Simulation summary

cubic CuBe (Pm-3m) by r2SCAN → mean energy for a set of vacant lattice sites 1.02 eV
monoclinic CsPrPdO3(001) slab (C2/m) by the study of adsorption in HSE06+D4 (starting from r2SCAN's structures) → ΔE_ads(CO) at the HSE06-D4 level -0.33 eV
cubic TiSi (titanium monosilicide) (P213), (210) surface by r2SCAN → surface energy per unit area 1.34 J/m^2
tetragonal TaTe4 (tantalum tetratelluride) (P4/ncc) by r2SCAN → ρ 7.56 g cm⁻³, E_hull (compound itself excluded from the hull) -26 meV/atom, cohesive energy (E_coh) 3.70 eV/atom, total DOS at the Fermi energy 0.15 per eV per atom
LiLaPd6B (F-43m), (331) surface by PBEsol → surface energy per unit area 1.55 J/m^2
orthorhombic NbGeAs (Pnma) by r2SCAN → formation enthalpy -0.48 eV/atom
rock-salt ScS (Fm-3m), (100) surface by r2SCAN+rVV10 → work function 2.78 eV
Co2Al3Te8 (P-3m1) by r2SCAN+rVV10 → total magnetic moment per atom 0.00 μB per atom
triclinic Ag8InAl6MoF32 (P-1) by r2SCAN → ρ 5.15 g cm⁻³, E_hull (compound itself excluded from the hull) 63 meV/atom, cohesive energy (E_coh) 4.44 eV/atom
cubic Zr3Ni6Be2 (Im-3m) by r2SCAN → V/N 13.1 Å^3/atom
orthorhombic CsPt6Te2 (Fmmm) by r2SCAN+rVV10 → compression modulus 60 GPa
tetragonal Li4O(OH)2 (I4/mmm) by optB86b-vdW → calculated min. direct gap 4.01 eV
triclinic GdBi30CrSe40S8 (P1) by r2SCAN+rVV10 → modulus of rigidity (G) 17 GPa, Young's modulus E 44 GPa
rhombohedral InSe (indium monoselenide) (R-3m) by rev-vdW-DF2 → V/N 32.5 Å^3/atom
orthorhombic Zn3WN4 (Pbca) by r2SCAN → calculated energy gap 2.80 eV; vs observed: Zn3WN4 (Pmn21): band gap = 4.0 eV (powder, diffuse reflectance)
rhombohedral CrTiN2(10-17) slab (R-3m) by r2SCAN → work function 3.54 eV
monoclinic LiGdAg3Ir3(SO4)8 (C2) by HSE06 → calculated min. direct gap 3.61 eV
orthorhombic VMo2Si6(103) slab (Immm) by r2SCAN → surface energy per unit area 2.48 J/m^2
rhombohedral Ge2SiN4 (R-3) by HSE06 → calculated min. direct gap 4.58 eV
trigonal ScGeSe3 (P-31m), neutral Se monovacancy by r2SCAN+rVV10 → change in net spin moment caused by a single vacancy 0.00 μB
RbPaAs2 (R-3m) by r2SCAN → calculated energy gap 1.31 eV
monoclinic RbKLiAlAs2(001) slab (C2/m) by HSE06, as a correction to r2SCAN+rVV10 → HSE06 ionisation potential (IP) 1.96 eV, EA (HSE06, most stable surface) -0.58 eV
AgPS3 (P42/mnm) by r2SCAN+rVV10 → V/N 23.3 Å^3/atom; vs observed: AgPS3 (C2/m): volume = 21.13 Å³/atom (diffraction)
hexagonal NbRe2N2 (P63/mmc) by r2SCAN → ρ 14.65 g cm⁻³, cohesive energy (E_coh) 6.77 eV/atom, total DOS at the Fermi energy 0.221 per eV per atom
monoclinic AgHfF6 (C2/m) by r2SCAN+rVV10 → V/N 17.3 Å^3/atom
InBrF2 (P42/mnm) by G₀W₀@r2SCAN → calculated fundamental band gap from G₀W₀ 4.44 eV
monoclinic ZnCoO3 (C2/c) by HSE06 → total magnetic moment per atom 0.00 μB per atom
monoclinic Cs4Li3MgSbTe3 (C2/m) by r2SCAN+rVV10 → formation enthalpy -1.12 eV/atom
tetragonal Nb2O3 (niobium sesquioxide) (P4/mmm) by r2SCAN → formation enthalpy -2.46 eV/atom
trigonal Bi8Se (P-3m1) by r2SCAN+D4 → calculated energy gap 0.00 eV
hexagonal TbAu2TlAs2 (P63/mmc) by r2SCAN → formation enthalpy -0.60 eV/atom
orthorhombic Cu5Au3Te (Cmcm) by r2SCAN → calculated energy gap 0.00 eV